Ti2Al5 (100) (space group C2/m), d_slab = 17.0 Å
functional: LDA
calculated electronic band gap: 0.0 eV

UFe4Al8 (space group C2/m)
functional: PBEsol+SOC
electronic DOS in a window of about ±0.4 eV centered on the Fermi energy: 0.927 states/eV per atom
largest single-site spin moment (m_max): 1.306 μ_B
largest magnitude of the atomic orbital moment μ_L: 1.232 μ_B
lab value: UFe4Al8 (I4/mmm): ordered moment = 1.08 μB (for Fe, the antiferromagnetic component of a canted Fe moment, at 4.2 K, by neutron diffraction, on a single crystal)

Cr2Co (110) (space group I4/mmm), d_slab = 8.5 Å
functional: PBEsol
electronic DOS in a window of about ±0.2 eV centered on the Fermi energy: 1.175 states/eV per atom

AuCu2Sn3 (space group R-3c), neutral copper vacancy, 24 atoms per supercell
functional: r2SCAN
electronic DOS in a window of about ±0.4 eV centered on the Fermi energy: 0.339 states/eV per atom

Zr3RhCo2Ga3, (10-10) film, about 12 Å thick (on the ordered crystal's own axes)
functional: HSE06
calculated electronic band gap: 0.0 eV

Li4CuNCl2 (100) (space group Immm), d_slab = 7.2 Å
functional: HSEsol
calculated electronic band gap: 1.7 eV

ordered Rb0.5K0.5CdAs (space group P-3m1)
functional: HISS
calculated minimum direct band gap: 0.697 eV
directional harmonic mean hole mass ⟨1/m_h*⟩⁻¹: 0.107 m_0

PdCu3 (100) (space group I4/mmm), d_slab = 5.5 Å
functional: HSE06
electronic DOS in a window of about ±0.2 eV centered on the Fermi energy: 0.198 states/eV per atom